When undoped CuGaTe2 (chalcopyrite, I-42d) is measured, the band gap is 1.23 eV. Calculations on Li substituting for Ga in chalcopyrite CuGaTe2 (space group I-42d) (1 in 8) with PBEsol yield a computed widest band gap in the vicinity of the Fermi level of 0.401 eV and a computed HOMO-LUMO energy gap ΔEHL of 0.000 eV.
Measurements on In0.5Ga0.5N (alloy, wurtzite, P63mc) find a band gap of 1.75 eV (film, 295 K, optical absorption). With HISS, we obtain for ordered In0.5Ga0.5N (space group Pc, #7) a computed widest band gap in the vicinity of the Fermi level of 2.355 eV and a computed HOMO-LUMO energy gap ΔEHL of 2.355 eV.